First-principles data

## Sc2Si2O7 (space group P21/m, No. 11)
r²SCAN results
a-axis lattice thermal conductivity at 300 K (r2SCAN, phonon BTE): 5.01 W m-1 K-1
b-axis lattice thermal conductivity at 300 K from the Boltzmann transport equation with r2SCAN: 4.70 W m-1 K-1
lattice contribution to the c-axis thermal conductivity at 300 K from Boltzmann transport theory at the r2SCAN level: 4.58 W m-1 K-1
Λ_50 at 300 K (phonon BTE, r2SCAN): 26.8 nm
Tr(κ_L)/3 of the isotopically pure material at 300 K (BTE, r2SCAN functional): 4.68 W m-1 K-1
relative weight of four-phonon processes in the scattering of heat-conducting phonons at 300 K (r2SCAN Boltzmann transport): 7.4 %
lab value: Sc2Si2O7 (C2/m): thermal conductivity = 9.3 W/(m K) (polycrystal, 295 K, steady-state thermoreflectance)

## ErSCl (space group Pmmn, No. 59)
HSE06+D3 results
remark: 4f moments left out
magnetic moment per atom: 0.00 Bohr magnetons per atom

## gadolinium indium oxide (Gd3InO6) (space group R-3, No. 148)
r2SCAN+rVV10 results
highest magnetic moment on any atom: 6.84 μ_B
volume magnetization μ_0M: 0.00 T
energy advantage of parallel spin alignment over the best alternative arrangement: -4 meV per magnetic atom

## Zr-Zn-Ga compound ZrZn2Ga (space group P4/mmm, No. 123)
r²SCAN results
shear modulus G: 75 GPa
modulus of elasticity: 184 GPa